L12 Cu3Pd
functional: DFT-PBEsol
density: 10.08 g/cm3
mean nearest-neighbor separation: 2.586 angstrom
cell parameter a: 3.657 angstrom
⟨d_NN⟩ (Cu site, 12-fold coordination): 2.586 angstrom
expt.: a = 3.65 Å (L1_2)

bcc Ca
functional: SevenNet-0 (machine-learned potential)
volume: 41.6 Å³ per atom
expt.: Ca (Fm-3m): volume 43.63 Å³/atom (299 K, diffraction)

Ba2ZrSnO6 (Fm-3m)
functional: DFT-PBEsol
remark: doubtful
hole effective mass m_h* harmonically averaged over directions: 1.178 m₀

Fe3Ge2 (P-6m2)
functional: DFT (LDA)
volume: 12.6 Å³ per atom

trigonal Hg3ZnSe4 (No. 156)
functional: Stillinger-Weber (force field)
modulus of rigidity (Hill average): 20.23 GPa
E_VRH: 54.11 GPa
elastic stiffness coefficient c11: 89.12 GPa
elastic stiffness coefficient c12: 44.04 GPa
elastic stiffness coefficient c13: 37.71 GPa
elastic stiffness coefficient c33: 82.58 GPa

rhombohedral Al5P2As3 (No. 160)
functional: PBE0
computed energy band gap: 2.76 eV

monoclinic Ir2Co5Ni (No. 12)
functional: DFT-PBEsol
shortest Ir nearest-neighbour distance: 2.522 angstrom
first-shell Ir bond distance (max.): 2.568 angstrom

monoclinic Nb3Co3SnGeSi2 (No. 6)
functional: DFT-r2SCAN
volume: 15.5 Å³ per atom

monoclinic SnSi6C3 (No. 8)
functional: GFN1-xTB (tight binding)
D(E) averaged from about 0.2 eV below to about 0.2 eV above E_F: 0.245 states/eV per atom

BiInSb4Te9, 2D form, in-plane strain: +0.8%, biaxial
functional: HSE06@PBE
computed energy band gap: 0.74 eV

monoclinic NbPtS4 (No. 10)
functional: PBE+D3(BJ)
density: 6.107 g/cm3
mean nearest-neighbor separation: 2.425 angstrom
cell parameter a: 5.427 angstrom
lattice parameter b: 3.498 angstrom
lattice constant c: 5.962 angstrom
β (conventional cell): 90.84 °

hexagonal MoSn2 (No. 180)
functional: DFT-PBE
volume: 20.4 Å³ per atom

soda niter (NaNO3), at 2 gigapascals
functional: DFT-r2SCAN
effective mass of electrons: 2.64 m₀

NbWO4 (I-4m2)
functional: DFT (LDA)
D(E) averaged from about 0.2 eV below to about 0.2 eV above E_F: 0.229 states/eV per atom

rhombohedral Cd2AsCl (No. 160), under biaxial strain of +2.4% in the (0001) plane
functional: PBE0
computed energy band gap: 0.36 eV

α-Fe, body-centred cubic before optimization
functional: DFT-PBEsol
D(E) averaged from about 0.2 eV below to about 0.2 eV above E_F: 0.938 states/eV per atom
average electron speed at the Fermi level: 4.179 10⁵ m/s
spin polarisation in the vicinity of the Fermi level: 45.52 %
modulus of rigidity (Hill average): 106.2 GPa
E_VRH: 275.9 GPa
elastic stiffness coefficient c11: 331.8 GPa
expt.: shear modulus 82 GPa (polycrystal, electrolytic), Young's modulus 210 GPa (99% Fe), C11 231.4 GPa (bcc, single crystal, 298 K)

SnAsGe2 (Pmm2)
functional: MS2
D(E) averaged from about 0.2 eV below to about 0.2 eV above E_F: 0.388 states/eV per atom
average electron speed at the Fermi level: 9.662 10⁵ m/s

CuO, sheet, on the lattice of SnO
functional: DFT-PBEsol
work function φ: 4.96 eV

tetragonal IrNiCu4Ga4 (No. 99)
functional: DFT-PBEsol
volume: 12.8 Å³ per atom

rhombohedral PtIrNiAl (No. 160)
functional: optB88-vdW
volume: 14.1 Å³ per atom

tetragonal Mg2SnSiAs4 (No. 82)
functional: SCAN
remark: doubtful: it includes the strain energy of another functional's geometry
formation enthalpy: -0.38 eV/atom

Cu (Fm-3m)
functional: GFN1-xTB (tight binding)
modulus of rigidity (Hill average): 18.67 GPa
E_VRH: 51.54 GPa
energy relative to the I4/mmm phase: -20.10 meV per atom
polycrystalline Poisson's ratio ν (Hill average): 0.381
longitudinal sound velocity v_l (polycrystalline): 3.583 km/s
polycrystalline shear wave velocity: 1.572 km/s
expt.: shear modulus 46 GPa (298 K, annealed), Young's modulus 125 GPa (fcc), Poisson's ratio 0.34 (fcc, 293 K), longitudinal speed of sound 5.01 km/s (298 K), transverse speed of sound 2320 m/s (A1 (fcc))

rhombohedral HfTa2Nb2C5 (No. 166), (0001) biaxial strain, ε_∥ = -4.5%, ε_⊥ = 0
functional: PET-MAD-S 1.6 (machine-learned potential)
E_strain: 93.57 meV per atom
mean in-plane stress (negative in compression): -32.76 GPa

Ni3Te2 (P21/m), -0.5% biaxial strain in the (001) plane
functional: PET-MAD-S 1.6 (machine-learned potential)
volume: 17.1 Å³ per atom
expt.: unstrained Ni3Te2 (P21/m): volume 17.41 Å³/atom (diffraction)

SnWO5 (Pmn21), +0.8% uniaxial strain along [001]
functional: DFT-PBE
effective mass of electrons: 0.72 m₀

rhombohedral K4PBr (No. 166), lattice fixed to that of K4PCl
functional: DFT-PBEsol
elastic stiffness coefficient c44: 6.20 GPa

tetragonal Sr2HfZrO6 (No. 123)
functional: DFT-PBEsol
effective mass of electrons: 0.49 m₀

rhombohedral LiAg (No. 166)
functional: PET-OMat-S (machine-learned potential)
volume: 16.6 Å³ per atom
expt.: LiAg (Pm-3m): volume 15.90 Å³/atom (diffraction)

tetragonal SrCaTiSnO6 (No. 82)
functional: revPBE
effective mass of electrons: 0.64 m₀

monoclinic Pb2YInTe5 (No. 4)
functional: HSE06@PBE
computed energy band gap: 1.71 eV

monoclinic SbSeS (No. 12)
functional: HSE06@PBE
computed energy band gap: 1.15 eV

rhombohedral Ga2Al2AsSb3 (No. 160)
functional: PET-OMat-S (machine-learned potential)
elastic stiffness coefficient c44: 26.54 GPa
polycrystalline Poisson's ratio ν (Hill average): 0.247
estimated Vickers hardness (empirical correlation): 4.582 GPa
longitudinal sound velocity v_l (polycrystalline): 4.420 km/s
polycrystalline shear wave velocity: 2.560 km/s
Debye temperature (elastic): 277.3 K